Computed values

Calculations on sodalite-type Sr₄Al₆O₁₂Se with an estimate of Ce³⁺'s light (r²SCAN+U ΔSCF and a learned potential's force constants) yield an estimated Stokes shift of Ce³⁺ of 0.14 eV and an estimated width of each of Ce³⁺'s two emission bands at 300 K of 146 meV.

With an estimate of Ce³⁺'s light (r²SCAN+U ΔSCF and a learned potential's force constants), we obtain for orthorhombic Y₃O₄Br (space group Cmcm) an estimated Stokes shift of Ce³⁺ of 0.20 eV and an estimated width of each of Ce³⁺'s two emission bands at 300 K of 198 meV.

Calculations on orthorhombic Sr₂Ga₂O₅ (space group Pbca) with an estimate of Ce³⁺'s light (r²SCAN+U ΔSCF and a learned potential's force constants) yield an estimated Stokes shift of Ce³⁺ of 0.41 eV and an estimated width of each of Ce³⁺'s two emission bands at 300 K of 253 meV.

Calculations on orthorhombic NaBaGaS₃ (space group Pnma) with an estimate of Ce³⁺'s light (PBEsol ΔSCF and a learned potential's force constants) yield an estimated Stokes shift of Ce³⁺ of 0.39 eV and an estimated width of each of Ce³⁺'s two emission bands at 300 K of 243 meV.

With an estimate of Ce³⁺'s light (r²SCAN+U ΔSCF and a learned potential's force constants), we obtain for orthorhombic Y₂ZnS₄ (space group Pnma) an estimated Stokes shift of Ce³⁺ of 0.27 eV and an estimated width of each of Ce³⁺'s two emission bands at 300 K of 205 meV.

With an estimate of Ce³⁺'s light (r²SCAN+U ΔSCF and a learned potential's force constants), we obtain for langasite-type La₃Ga₅ZrO₁₄ an estimated Stokes shift of Ce³⁺ of 0.34 eV and an estimated width of each of Ce³⁺'s two emission bands at 300 K of 233 meV.

With an estimate of Ce³⁺'s light (PBEsol ΔSCF and a learned potential's force constants), we obtain for tetragonal LaMg₂PN₄ (space group I4̄2m) an estimated Stokes shift of Ce³⁺ of 0.20 eV and an estimated width of each of Ce³⁺'s two emission bands at 300 K of 187 meV.

Calculations on monoclinic Gd(OH)₂Cl (space group P2₁/m) with an estimate of Ce³⁺'s light (PBEsol ΔSCF and a learned potential's force constants) yield an estimated Stokes shift of Ce³⁺ of 0.70 eV and an estimated width of each of Ce³⁺'s two emission bands at 300 K of 334 meV.

Calculations on orthorhombic CaAl₂Se₂S₂ (space group Fddd) with an estimate of Ce³⁺'s light (r²SCAN+U ΔSCF and a learned potential's force constants) yield an estimated Stokes shift of Ce³⁺ of 0.08 eV and an estimated width of each of Ce³⁺'s two emission bands at 300 K of 111 meV.

Calculations on hydrophilite (CaCl₂) with an estimate of Ce³⁺'s light (r²SCAN+U ΔSCF and a learned potential's force constants) yield an estimated Stokes shift of Ce³⁺ of 0.15 eV and an estimated width of each of Ce³⁺'s two emission bands at 300 K of 153 meV.

With an estimate of Ce³⁺'s light (PBEsol ΔSCF and a learned potential's force constants), we obtain for BaSi4O9 (space group P321) an estimated Stokes shift of Ce³⁺ of 0.16 eV and an estimated width of each of Ce³⁺'s two emission bands at 300 K of 167 meV.

Calculations on GdLuO3 (space group Pnma) with an estimate of Ce³⁺'s light (r²SCAN+U ΔSCF and a learned potential's force constants) yield an estimated Stokes shift of Ce³⁺ of 0.37 eV and an estimated width of each of Ce³⁺'s two emission bands at 300 K of 240 meV.

With an estimate of Ce³⁺'s light (PBEsol ΔSCF and a learned potential's force constants), we obtain for La2SiO5 (space group P21/c) an estimated Stokes shift of Ce³⁺ of 0.10 eV and an estimated width of each of Ce³⁺'s two emission bands at 300 K of 133 meV.